Simulation summary

elpasolite cesium sodium lanthanum chloride (space group Fm-3m) by PET-MAD-S 1.6 (machine-learned potential) -> formation enthalpy -2.49 eV/atom; vs lab value: formation enthalpy = -2391 kJ/mol, or -2.478 eV/atom (ideal cryolite (elpasolite), cubic, single crystal, 298 K, solution calorimetry with thermochemical cycle)
In4Te2SeS (space group P3m1) by r²SCAN+D4 (remark: doubtful: it includes the strain energy of another functional's geometry) -> formation enthalpy -0.54 eV/atom
ZrPbBa2O6 (space group P4/mmm) by PBEsol -> formation enthalpy -2.62 eV/atom
YNa2Te2F (space group Cmmm) by PBEsol -> formation enthalpy -1.65 eV/atom
Cu3Ni2 (space group C2/m) by r2SCAN -> formation enthalpy 0.04 eV/atom
α-C2S (space group P-3m1) by r²SCAN+rVV10 (remark: doubtful: it includes the strain energy of another functional's geometry) -> formation enthalpy -3.28 eV/atom; vs lab value: Ca2SiO4 (monoclinic, P21/c): formation enthalpy = -2255.2 kJ/mol (298 K)
ordered Hf0.25Ti0.75Si (space group Pmma) by LDA -> formation enthalpy -0.59 eV/atom
K4HfCO6 (space group Imm2) by LDA (remark: doubtful: it includes the strain energy of another functional's geometry) -> formation enthalpy -2.25 eV/atom